{"formula": "NaSr4SiS4", "sg": "P-421m", "case": "neutral S vacancy", "xc": "r2SCAN", "M_tot(with vacancy) − M_tot(pristine) [μ_B]": 0.00}
{"formula": "hexagonal MoTe (molybdenum telluride)", "sg": "#176", "xc": "HSE06", "theoretical Eg [eV]": 0.12}
{"formula": "hexagonal Sr2Ni9B (strontium nickel boride)", "sg": "#191", "xc": "r2SCAN", "atomic volume [A^3/atom]": 13.6}
{"formula": "monoclinic SrHf20Se12 (strontium hafnium selenide)", "sg": "#10", "xc": "r2SCAN", "net spin moment [μ_B/atom]": 0.00}
{"formula": "tetragonal HfTaSi (hafnium tantalum silicide)", "sg": "#139", "xc": "r2SCAN", "G [GPa]": 75, "elastic modulus [GPa]": 196}
{"formula": "trigonal Bi2S (bismuth sulfide)", "sg": "#164", "xc": "r2SCAN+rVV10", "ρ_calc [g cm⁻³]": 8.27, "signed distance to the hull of all other phases (positive above) [meV atom⁻¹]": 49, "atomisation energy per atom [eV atom⁻¹]": 2.93, "DOS(EF) [per eV per atom]": 0.11}
{"formula": "Pd5Ge3", "sg": "C2/c", "case": "(22-1) surface", "xc": "r2SCAN", "E_surf [J m⁻²]": 1.03}
{"formula": "monoclinic Rb2AgTbCl6 (rubidium silver terbium chloride)", "sg": "#14", "case": "treated as non-magnetic", "xc": "r2SCAN+rVV10", "ρ_calc [g cm⁻³]": 3.76}
{"formula": "rhombohedral WSi2P4", "sg": "#160", "xc": "r2SCAN", "G [GPa]": 30, "elastic modulus [GPa]": 73}
{"formula": "monoclinic Ra4In7AlTe16 (radium indium aluminum telluride)", "sg": "#6", "xc": "r2SCAN+rVV10", "ρ_calc [g cm⁻³]": 5.70, "signed distance to the hull of all other phases (positive above) [meV atom⁻¹]": 21, "atomisation energy per atom [eV atom⁻¹]": 3.39}
{"formula": "Hf3GeO8", "sg": "I-42m", "xc": "HSE06", "atomic volume [A^3/atom]": 10.8}
{"formula": "monoclinic LiRuO3 (lithium ruthenium oxide)", "sg": "#12", "xc": "r2SCAN", "bulk modulus B [GPa]": 92}
{"formula": "hexagonal HfC (hafnium carbide)", "sg": "#194", "xc": "r2SCAN", "E_form [eV atom⁻¹]": -0.80, "experiment": "HfC (B1, Fm-3m): formation enthalpy = -230.3 kJ/mol (298 K)"}
{"formula": "rhombohedral SnF3 (tin fluoride)", "sg": "#148", "xc": "HSE06", "theoretical Eg [eV]": 4.48}
{"formula": "orthorhombic Nb3SiSe6", "sg": "#62", "xc": "r2SCAN+rVV10", "net spin moment [μ_B/atom]": 0.00}
{"formula": "tetragonal LiAlSiTe4", "sg": "#82", "xc": "r2SCAN+rVV10", "E_form [eV atom⁻¹]": -0.50}
{"formula": "C49 ZrSi2(151)", "xc": "r2SCAN", "WF [eV]": 4.17, "experiment": "ZrSi2 (Cmcm): work function = 3.9 eV (approximate mid-value of reported values)"}
{"formula": "tetragonal Co2O3 (cobalt oxide)", "sg": "#119", "xc": "r2SCAN+U+rVV10", "G [GPa]": 20, "elastic modulus [GPa]": 56}
{"formula": "W7Mo", "sg": "Im-3m", "xc": "r2SCAN", "bulk modulus B [GPa]": 314}
{"formula": "Cs6Pb5InBr18", "sg": "P-1", "case": "(01-2) surface", "xc": "r2SCAN", "E_surf [J m⁻²]": 0.15}
{"formula": "monoclinic YbTi8O6 (ytterbium titanium oxide)", "sg": "#10", "xc": "r2SCAN", "atomic volume [A^3/atom]": 12.8}
{"formula": "orthorhombic CaLu2O4 (calcium lutetium oxide)", "sg": "#62", "xc": "r2SCAN", "atomic volume [A^3/atom]": 13.1, "experiment": "volume = 13.29 Å³/atom (diffraction)"}
{"formula": "tetragonal MgO (magnesium oxide)", "sg": "#87", "xc": "r2SCAN+U", "net spin moment [μ_B/atom]": 0.00}
{"formula": "PbGa8Ti7O28", "sg": "P1", "xc": "HSE06", "bandgap calculated with spin–orbit coupling (SOC) [eV]": 4.14, "ρ_calc [g cm⁻³]": 4.51, "signed distance to the hull of all other phases (positive above) [meV atom⁻¹]": 98}
{"formula": "tetragonal intermetallic PtBe12(211)", "sg": "#139", "xc": "r2SCAN", "WF [eV]": 4.85}
{"formula": "tetragonal BaC2", "sg": "I4/mmm", "xc": "PBE0", "theoretical smallest direct band-gap energy Eg,dir [eV]": 4.21, "ρ_calc [g cm⁻³]": 3.88, "signed distance to the hull of all other phases (positive above) [meV atom⁻¹]": 77, "experiment": "density = 3.895 g/cm³ (tetragonal, X-ray)"}
{"formula": "Mg2CdZn2S5", "sg": "Pmm2", "xc": "r2SCAN", "net spin moment [μ_B/atom]": 0.00}
{"formula": "tetragonal intermetallic NaCo8Al6Bi2", "sg": "#123", "xc": "r2SCAN", "E_form [eV atom⁻¹]": -0.28}
{"formula": "triclinic Sb(N3)3(011)", "sg": "#2", "xc": "r2SCAN+rVV10", "E_surf [J m⁻²]": 0.26}
{"formula": "orthorhombic Co2Cr3O12 (cobalt chromium oxide)", "sg": "#60", "case": "(100)-oriented surface", "xc": "the study of adsorption in HSE06+D4 (starting from r2SCAN's structures)", "HSE06-D4 adsorption energy of CO [eV]": -1.30, "HSE06-D4 adsorption energy of H2O [eV]": -1.44, "E_ads(CO) − E_ads(H2O) (HSE06+D4) [eV]": 0.14}
{"formula": "tetragonal BaThSbS", "sg": "#129", "xc": "r2SCAN+rVV10", "atomic volume [A^3/atom]": 31.9}
{"formula": "monoclinic Sc5Se6S2(010)", "sg": "#4", "xc": "RPBE", "DFT (RPBE) adsorption energy for H* [eV]": 0.26}